First-principles data

Formula & Symmetry & System & Method & Remark & Result \\
\hline
calcium sulphate & Cmcm & - & a hybrid's calculation of manganese's light (HSE06 ΔSCF on r2SCAN+U's structure, scaled to measurement) & - & energy of Mn²⁺'s emission 2.194 eV \\
V$_3$Te$_2$ & I4/mmm & - & r2SCAN+rVV10 & - & largest atomic moment 1.40 μB; magnetisation 0.10 T; size of the spin polarisation at Fermi level 5 %; lead of parallel spins over the best other order -21 meV per magnetic atom \\
ordered Rb$_2$Se$_{0.5}$S$_{0.5}$ & P4/mmm & - & r2SCAN+rVV10 & - & volume 40 Å³/atom \\
ordered Sn$_{0.25}$Ge$_{0.5}$Si$_{0.25}$ (116) surface & I-42d & - & r²SCAN & - & surface energy 1.0 J/m2 \\
lutetium digermanate & C2/m & interstitial B atom & r²SCAN & with the framework broken & binding energy of one added B atom -1.68 eV \\
ytterbium tetraboride & P4/mbm & - & r2SCAN+rVV10 & - & energy of formation -0.6 eV/atom \\
Sb2Te2S & Pnma & - & HSE06 & - & calculated band gap 0.7 eV \\
Sc$_4$ZrN$_4$ & R-3m & - & r2SCANh & - & energy of formation -1.9 eV/atom \\
KCuHfS$_3$ (130) surface & Cmcm & - & r2SCAN+rVV10 & - & surface energy 0.6 J/m2 \\
HfGeO4 & I41/a & - & r2SCAN+rVV10 & - & energy of formation -2.9 eV/atom \\
ThCr2Ge2C & P4/mmm & - & r²SCAN & - & net moment 0.0 μB/atom \\
Zr$_3$Ru$_3$Ge$_2$B & P-62m & - & r²SCAN & - & volume 15 Å³/atom \\